DFT results

compound & symmetry & case & functional & result & experiment \\
\hline
NbTe$_2$ & Fd$\bar{3}$m, #227 & - & r²SCAN+rVV10 & energy width of the hyperbolic regime 0.00 eV; C* value in CIELAB colour space 10; lightness index L* 61; a* (+ red, − green) 4; CIE b* -10; minimum ħω_p over polarizations 3.00 eV & - \\
FrUTaO$_6$ & P2$_1$, #4 & temperature: 300 & DFT (PBEsol) & lattice thermal conductivity along the most conductive direction at 300 K from the Boltzmann transport equation with PBEsol 1.27 W/m-K; orientation-averaged κ$_{ph}$ at 300 K with all elements monoisotopic, from PBEsol Boltzmann transport 1.21 W/m-K; proportion of heat-carrying phonon scattering caused by 4-phonon interactions at 300 K (Peierls-Boltzmann equation, DFT-PBEsol) 12 %; MFP above which phonons contribute half of κ$_L$ at 300 K from the Boltzmann transport equation with PBEsol 3.3 nm; a-axis lattice thermal conductivity at 300 K (BTE, PBEsol) 1.25 W/m-K; lattice thermal conductivity along the b axis at 300 K from the Boltzmann transport equation with PBEsol 1.27 W/m-K & - \\
LiCuIn$_2$O$_4$ & P$\bar{3}$m1, #164 & - & r2SCAN meta-GGA & formation enthalpy -1.62 eV per atom & - \\
K$_2$GeCl$_6$ & P6$_3$mc, #186 & - & r2SCAN meta-GGA & ρ 2.56 g/cc; decomposition energy (negative if stable) 26 meV/atom; cohesive energy E$_c$ 3.06 eV per atom & - \\
ThTe4 & P4/nmm & - & rev-vdW-DF2 & formation enthalpy -0.72 eV per atom & - \\
BaPbSnO$_3$ & P2$_1$/m, #11 & - & r2SCAN meta-GGA & ρ 6.00 g/cc; decomposition energy (negative if stable) 336 meV/atom; cohesive energy E$_c$ 4.49 eV per atom & - \\
chalcopyrite AgGaS2 & I-42d & - & the Wannier-Mott model (on r²SCAN's masses and permittivity) & a$_{exc}$ (Wannier-Mott) 24.7 Å; Wannier-Mott exciton binding energy 0.047 eV & - \\
Mg$_2$InSbO$_6$ & R3, #146 & - & DD-r²SCANH with spin-orbit coupling & E$_g$^dir − E$_g$ (DD-r2SCANH) 0.10 eV & - \\
CsTa(BO3)2 & R-3m & - & r2SCAN meta-GGA & high-frequency dielectric constant 3.17; min. optical phonon freq. (Γ point) 64 cm-1; highest phonon frequency at Γ with the non-analytical term correction 1422 cm-1; average frequency of the IR-active modes 168 cm-1 & - \\
LaPt$_2$Be$_2$C & I4/mmm, #139 & - & r2SCAN meta-GGA & r2SCAN resistivity of a square wire of width 8 nm at 300 K 18.7 μΩ cm & - \\
LaPt & Pnma, #62 & - & r2SCAN meta-GGA & net magnetization 0.00 Bohr magnetons per atom & - \\
matlockite-type PbBrF & - & - & HSE06 hybrid DFT & formation enthalpy -1.72 eV per atom & - \\
K$_2$Th$_2$P$_3$F & P$\bar{6}$m2, #187 & - & r2SCAN meta-GGA & volume 27.3 Å³/atom & - \\
Pr$_2$Pt$_8$B & P$\bar{6}$m2, #187 & - & r²SCAN+rVV10 & largest plasma energy ħω_p along any direction 4.01 eV; range of the plasma energy ħω_p over all directions (highest minus lowest) 0.95 eV & - \\
La2MnPdO6 & R-3 & - & r2SCAN meta-GGA & net magnetization 0.50 Bohr magnetons per atom & - \\
Ti$_2$SiAsTe$_2$ & P$\bar{4}$m2, #115 & - & phonons alone in r²SCAN, at 300 K & r2SCAN electron mean free path at 300 K 12.6 nm & - \\
Ba2GeC3H2 & R-3m & - & r2SCAN meta-GGA & ρ 4.40 g/cc; decomposition energy (negative if stable) 27 meV/atom; cohesive energy E$_c$ 4.83 eV per atom; density of states at the Fermi level 0.17 per eV per atom & - \\
NaAgBi2S4 & C2/m & - & PBEsol, quasi-harmonic to first order & average linear thermal expansion coefficient at 300 K (PBEsol) 24.1 ppm/K; thermodynamic Gruneisen parameter γ$_{th}$ from PBEsol at T = 300 K 2.22; α$_V$ B$_T$ (300 K, PBEsol) 3.93 MPa/K & - \\
ThW2O8 & P-3m1 & - & r2SCAN meta-GGA & maximum zone-center phonon frequency without the nonanalytic correction 1012 cm-1; Raman scattering efficiency of the strongest peak in the 700–1400 cm⁻¹ range 211.0 10⁻⁹ per cm and steradian; total Raman scattering efficiency in the 700–1400 cm⁻¹ range (excluding LO modes) 413.6 10⁻⁹ per cm and steradian; peak area of the strongest Raman mode in the 700–1400 cm⁻¹ region normalized to the area of the entire spectrum 34 % & - \\
CaV$_3$O$_7$ & Pnma, #62 & - & r²SCAN+U & volume 13.0 Å³/atom & volume = 13.00 Å³/atom (212 K, diffraction) \\
NaAlSi$_2$S$_6$ & Cc, #9 & - & r2SCAN meta-GGA & volume 23.3 Å³/atom & - \\
SrRu$_2$P$_2$ & I4/mmm, #139 & - & DFT (PBEsol) & electrical resistivity of a square nanowire 8 nm wide at 300 K 40.2 μΩ cm & - \\
CsYCdSe$_3$ & Cmcm, #63 & - & r2SCAN meta-GGA & volume 32.1 Å³/atom & volume = 30.91 Å³/atom (153 K, diffraction) \\
NaSbO$_2$ & C2/c, #15 & - & HSE06 hybrid DFT & net magnetization 0.00 Bohr magnetons per atom & - \\